Computed values

- Ni2BC (space group Amm2), 1 + 1 superlattice: LDA (VWN) density of states within about 0.4 eV of the Fermi energy 0.496 states/eV per atom
- TiHfCN (space group C2/m): optPBE-vdW density of states within about 0.4 eV of the Fermi energy 0.314 states/eV per atom
- MnNbCo4 (space group F-43m), 1 + 1 superlattice: SCAN density of states within about 0.4 eV of the Fermi energy 0.845 states/eV per atom, near-E_F spin polarization -44.60 %, max. atomic spin moment m_s 3.662 Bohr magnetons
- Ti2Al3Pt3 (space group R-3m), 2 + 2 superlattice: OFR2 (remark: doubtful: the average over energy may be far from the value at the Fermi level itself, and can even change the other way) density of states within about 0.4 eV of the Fermi energy 0.625 states/eV per atom
- CVMo (space group P-3m1), 4 + 4 superlattice: r²SCAN density of states within about 0.4 eV of the Fermi energy 0.516 states/eV per atom
- Cu5Au5Sn2 (space group P2_1), 2 + 2 superlattice: r²SCAN density of states within about 0.4 eV of the Fermi energy 0.272 states/eV per atom
- Hf2Nb2C2SeS (space group P-6m2), 1 + 1 superlattice: LDA density of states within about 0.4 eV of the Fermi energy 0.377 states/eV per atom
- A15 V3Sn: r2SCAN-L density of states within about 0.4 eV of the Fermi energy 1.350 states/eV per atom
- PdNi3 (space group P63/mmc): r²SCAN density of states within about 0.4 eV of the Fermi energy 1.355 states/eV per atom, near-E_F spin polarization -78.13 %, max. atomic spin moment m_s 0.784 Bohr magnetons
- WIr5 (space group Cmmm): GGA-PBEsol density of states within about 0.4 eV of the Fermi energy 0.659 states/eV per atom
- Zn2SeS (space group P4/mmm), 1 + 1 superlattice: HSE density of states within about 0.4 eV of the Fermi energy 0.151 states/eV per atom
- Ca2Ni3CuSiGe (space group P3m1), 2 + 2 superlattice: HSE density of states within about 0.4 eV of the Fermi energy 0.389 states/eV per atom
- PdAu (space group Pm-3m), 1 + 1 superlattice: r2SCAN-L (remark: doubtful: the average over energy may be far from the value at the Fermi level itself, and can even change the other way) density of states within about 0.4 eV of the Fermi energy 0.872 states/eV per atom
- LaFePdSb2 (space group P4/nmm): GGA-PBEsol density of states within about 0.4 eV of the Fermi energy 0.854 states/eV per atom
- Ti2ON (space group P-62m), 1 + 1 superlattice: AM05 density of states within about 0.4 eV of the Fermi energy 0.548 states/eV per atom
- PtGaSi (space group P4/nmm): LDA density of states within about 0.4 eV of the Fermi energy 0.324 states/eV per atom
- Ru2SiGe (space group R-3m), 4 + 4 superlattice: EV93 density of states within about 0.4 eV of the Fermi energy 0.209 states/eV per atom
- Ta2NbMo3 (space group R-3m): rev-vdW-DF2 density of states within about 0.4 eV of the Fermi energy 0.825 states/eV per atom
- MnFeB (space group P4/mbm), 1 + 1 superlattice: PBEsol+SOC density of states within about 0.4 eV of the Fermi energy 1.011 states/eV per atom, max. atomic spin moment m_s 1.160 Bohr magnetons, maximum on-site orbital magnetic moment (absolute value) 0.024 Bohr magnetons
- MgCoPtSi2 (space group C2/m), 1 + 1 superlattice: HSE density of states within about 0.4 eV of the Fermi energy 0.299 states/eV per atom
- Al2PSb (space group R-3m): r2SCAN+D4 density of states within about 0.4 eV of the Fermi energy 0.327 states/eV per atom
- GdLuTi4Ir4 (space group P4/mmm), 1 + 1 superlattice: HSE density of states within about 0.4 eV of the Fermi energy 0.576 states/eV per atom, near-E_F spin polarization 2.18 %, max. atomic spin moment m_s 7.370 Bohr magnetons
- omega-phase titanium: LDA density of states within about 0.4 eV of the Fermi energy 1.234 states/eV per atom
- TiNbIr2SiGe (space group P-6m2), 2 + 2 superlattice: N12-SX (remark: doubtful: the cell's symmetry or starting geometry may have kept it from a lower structure) density of states within about 0.4 eV of the Fermi energy 0.368 states/eV per atom
- BaIrS2 (space group Cmcm): HSE12+SOC density of states within about 0.4 eV of the Fermi energy 0.320 states/eV per atom
- Hf2NiCu3Al2 (space group P3m1): r²SCAN density of states within about 0.4 eV of the Fermi energy 0.396 states/eV per atom
- TaVPd (space group P4mm), 1 + 1 superlattice: revTPSS density of states within about 0.4 eV of the Fermi energy 0.922 states/eV per atom
- PdPtSi (space group P6_3mc): GGA-PBEsol density of states within about 0.4 eV of the Fermi energy 0.302 states/eV per atom
- Hf2Zn (space group I4/mmm): SCAN density of states within about 0.4 eV of the Fermi energy 0.662 states/eV per atom
- face-centered cubic nickel: LDA density of states within about 0.4 eV of the Fermi energy 1.523 states/eV per atom, near-E_F spin polarization -60.71 %, max. atomic spin moment m_s 0.633 Bohr magnetons, E_MAE (easy axis > 0) 0.000 meV per atom, MAE per unit volume (positive for easy-axis anisotropy) 0.000 MJ/m³, orbital moment m_orb of the most strongly magnetic element 0.046 Bohr magnetons [lab value: ordered moment = 0.6 μB (for Ni, reduced to saturation at 0 K), magnetic anisotropy constant = -0.005 MJ/m³ (fcc)]
- NbSeS (space group P3m1), 3 + 3 superlattice: rVV10 density of states within about 0.4 eV of the Fermi energy 0.746 states/eV per atom, Voigt–Reuss–Hill shear modulus 24.38 GPa, Young's modulus E in the Hill approximation 62.76 GPa, Poisson's ratio (Voigt–Reuss–Hill average) 0.287
- NiSnBiSb (space group Pm), 1 + 1 superlattice: WC density of states within about 0.4 eV of the Fermi energy 0.613 states/eV per atom